Simulation summary

At the DFT (r2SCAN) level, fluorite-type CoSi2 in Fm-3m (-4.5% biaxial strain in the (001) plane) shows a density of states N(E) averaged over approximately E_F ± 0.2 eV of 0.326 states/eV per atom, an average band velocity magnitude at E_F of 7.408 10⁵ m/s, an energy difference ΔE with respect to the unstrained lattice of 39.51 meV per atom and an avg. in-plane stress (+ = tension) of -11.10 GPa. According to rev-vdW-DF2, rhombohedral SnHgSeTe in No. 160 has a density of states N(E) averaged over approximately E_F ± 0.2 eV of 0.416 states/eV per atom and an average band velocity magnitude at E_F of 7.455 10⁵ m/s. At the WC level, rock-salt TiC shows a density of states N(E) averaged over approximately E_F ± 0.2 eV of 0.150 states/eV per atom, an average band velocity magnitude at E_F of 5.614 10⁵ m/s, a G_H of 191.4 GPa, a modulus of elasticity (Hill average) of 463.8 GPa, an elastic constant C11 of 553.3 GPa and an elastic constant C12 of 124.8 GPa. As measured, TiC (Fm-3m) has a shear modulus of 182 GPa (isotropic average of measured elastic constants), a Young's modulus of 450 GPa (fcc), a C11 of 500 GPa (cubic, single crystal, 298 K) and a C12 of 113 GPa (cubic, single crystal, 298 K). According to DFT (PBEsol), monoclinic Ag4PdNiSn2 in No. 6 ((001) plane strained biaxially by +3%, remaining dimensions unchanged) has a density of states N(E) averaged over approximately E_F ± 0.2 eV of 0.470 states/eV per atom, an energy difference ΔE with respect to the unstrained lattice of 22.48 meV per atom and an avg. in-plane stress (+ = tension) of 6.689 GPa.